{"compound": "SnSeTe", "space_group": "C2", "method": "DFT-PBEsol", "computed band gap [eV]": 0.35}
{"compound": "PtSSe", "space_group": "P3m1", "system": "neutral native Se interstitial, 36-site supercell", "method": "r2SCAN+D3(BJ)", "largest shift of a host atom [Å]": 1.383}
{"compound": "(101̄0)-oriented HgCd₂O₃ surface", "space_group": "R3̄m", "system": "5.9 Å thin film", "method": "DFT (LDA)", "remark": "doubtful: the gap is so narrow that the bands may be crossed or inverted", "computed band gap [eV]": 0.13}
{"compound": "hexagonal FeGe", "space_group": "P6/mmm", "method": "WC", "net moment [μB per atom]": 0.63, "observed": "FeGe (cubic B20, P213): saturation moment per atom 0.5 μB"}
{"compound": "Ti2Rh9Cu", "space_group": "P4/mmm", "system": "neutral Rh vacancy (site 1 of 4), 48-atom cell", "method": "r2SCAN+SOC", "density of states within about 0.4 eV of the Fermi level [states/eV per atom]": 0.908}
{"compound": "Zn₂AgZr₃", "space_group": "P4/mmm", "system": "Nb at the Zr position (13-fold site), 1-in-12 replacement", "method": "WC", "remark": "doubtful: it includes the strain energy of another functional's geometry", "substitution energy [eV]": 0.53}
{"compound": "In2Ga2SSe3", "space_group": "Pm", "system": "neutral Ga vacancy (next to 1 Ga, 2 S and 1 Se), 32-atom cell", "method": "rVV10", "remark": "doubtful", "net spin moment of the cell [μB]": 0.161, "largest spin moment on one atom [μB]": 0.027}
{"compound": "InNi₆V", "space_group": "P4/mmm", "system": "neutral N in an interstitial position, 32 atoms per supercell, pure elements as reference", "method": "MS-PBEl", "remark": "doubtful: it includes the strain energy of another functional's geometry", "defect formation energy [eV]": 0.99}
{"compound": "CoFe₃Mn", "space_group": "Imm2", "method": "hybrid DFT (HSE06)", "remark": "doubtful: it includes the strain energy of another functional's geometry", "energy of formation [eV per atom]": 0.47}
{"compound": "CoC₄N₂H₄Cl₂", "space_group": "Cmmm", "system": "2D form, 2L", "method": "r2SCAN+rVV10", "largest spin moment on one atom [μB]": 2.594}
{"compound": "AlWO₄", "space_group": "C2/m", "system": "Sc at the W position, 1-in-6 replacement", "method": "DD-PBE0", "computed gap between filled and empty levels [eV]": 1.835, "net spin moment of the cell [μB]": 1, "largest spin moment on one atom [μB]": 0.287}
{"compound": "(001)-oriented CrNaF₆ surface", "space_group": "Fm3̄m", "system": "4.1 Å thin film", "method": "hybrid DFT (HSE06)", "largest spin moment on one atom [μB]": 0.900}
{"compound": "Ca2Ni", "space_group": "Pnma", "method": "OFR2", "remark": "doubtful: it includes the strain energy of another functional's geometry", "energy of formation [eV per atom]": -0.09}
{"compound": "(101)-oriented γ-CuTi-type AgTi surface", "system": "5.4 Å thin film", "method": "r2SCAN+SOC", "remark": "doubtful: it includes the strain energy of another functional's geometry", "surface energy [J/m²]": 1.74}
{"compound": "Ir₃Mn", "space_group": "P6₃/mmc", "method": "DFT-PBEsol", "remark": "not the ground state", "density of states within about 0.4 eV of the Fermi level [states/eV per atom]": 1.026, "spin polarisation near the Fermi level [%]": 39.48, "shear modulus (Hill average) [GPa]": 165.7, "Young's modulus (Hill average) [GPa]": 423.7, "elastic constant C11 [GPa]": 584.0, "elastic constant C12 [GPa]": 174.8}
{"compound": "NbTiBa₂O₆", "space_group": "Fm3̄m", "system": "neutral Nb monovacancy, 40 atoms per supercell, pure elements as reference", "method": "hybrid DFT (HSE06)", "remark": "doubtful: it includes the strain energy of another functional's geometry", "defect formation energy [eV]": 5.95}